Computed values

PtIr3Ge4 (Pm), substitutional Al impurity at the Ge site (next to 4 Ir and 2 Pt), 1 of 16 replaced by SevenNet-0 (machine-learned potential) (remark: doubtful: it relaxed to a cell whose proportions differ from the given one's by over 8%) → substitution energy E_sub -0.79 eV
W5Ta2 (R-3m) by DFT-LDA (remark: doubtful: it includes the strain energy of another functional's geometry) → ΔE_f -0.09 eV/atom
PdMn (P4/mmm) by r2SCAN+rVV10 (remark: not the ground state) → volume 14.9 Å³/atom [expt.: volume 14.84 Å³/atom (diffraction)]
Hf2N (P-3m1), (11-20) surface, 14.4 Å film by DFT (PBEsol) → vacuum work function 3.18 eV
Ti6CN3 (P2_1/m) by PET-OMat-S (machine-learned potential) → ΔE_f -1.30 eV/atom
NiRuMo (P2_1/m), (010) surface plane, film thickness 10.6 Å by hybrid DFT (HSE06) → theoretical band gap 0.00 eV
Ni2MgO4 (Cmcm) by DFT (r2SCAN) → unit cell dimension a 2.856 Å, b-axis lattice constant 9.323 Å, lattice parameter c 9.267 Å
CrMo2VN4 (P-6m2), (11-20) surface plane, film thickness 5.5 Å by r2SCAN+rVV10 → surface energy 3.06 J/m^2